{"compound": "Pt", "space_group": "Fm-3m", "system": "at 20 GPa", "method": "LDA", "average DOS within approximately ±0.2 eV of the Fermi level [states/eV per atom]": 1.582, "avg. Fermi velocity vF [10⁵ m/s]": 4.861, "direction-averaged Drude plasma frequency [eV]": 9.614, "orientation-averaged ρλ product [10⁻¹⁶ Ω m²]": 3.257, "lab value": "Pt (Fm-3m) at ambient pressure: plasma energy = 5.15 eV (Drude fit by eye to infrared optical constants)"}
{"compound": "PtCu3", "space_group": "Pmmm", "method": "PBEsol", "average DOS within approximately ±0.2 eV of the Fermi level [states/eV per atom]": 0.358, "avg. Fermi velocity vF [10⁵ m/s]": 6.651, "direction-averaged Drude plasma frequency [eV]": 6.347, "orientation-averaged ρλ product [10⁻¹⁶ Ω m²]": 9.435}
{"compound": "AlB2-type ScB2", "space_group": "P6/mmm", "method": "PBE", "average DOS within approximately ±0.2 eV of the Fermi level [states/eV per atom]": 0.309, "avg. Fermi velocity vF [10⁵ m/s]": 5.969}
{"compound": "hcp silver", "method": "revPBE", "average DOS within approximately ±0.2 eV of the Fermi level [states/eV per atom]": 0.289, "avg. Fermi velocity vF [10⁵ m/s]": 13.39, "direction-averaged Drude plasma frequency [eV]": 8.922, "in-plane Drude plasma frequency [eV]": 8.949, "Drude ħω_p (c-axis component) [eV]": 8.866, "orientation-averaged ρλ product [10⁻¹⁶ Ω m²]": 8.738, "lab value": "Ag (Fm-3m): plasma energy = 9.01 eV, plasma energy = 9.1 eV (300 K, infrared Drude fit), plasma energy = 9.02 eV (Drude fit to optical data)"}
{"compound": "rock-salt ScAs", "space_group": "Fm-3m", "method": "PBE", "average DOS within approximately ±0.2 eV of the Fermi level [states/eV per atom]": 0.135, "Hill shear modulus [GPa]": 54.13, "Hill-averaged Young's modulus [GPa]": 134.3, "second-order elastic constant C11 [GPa]": 193.6, "second-order elastic constant C12 [GPa]": 32.48, "second-order elastic constant C44 [GPa]": 41.28}
{"compound": "NiCuAl", "space_group": "I4mm", "method": "BLYP", "average DOS within approximately ±0.2 eV of the Fermi level [states/eV per atom]": 0.452, "avg. Fermi velocity vF [10⁵ m/s]": 6.838}
{"compound": "ordered Hf0.25Ti0.75N", "space_group": "Cmmm", "method": "PBE", "average DOS within approximately ±0.2 eV of the Fermi level [states/eV per atom]": 0.423}
{"compound": "A15 Zr3Au", "method": "vdW-DF-C09", "average DOS within approximately ±0.2 eV of the Fermi level [states/eV per atom]": 1.101}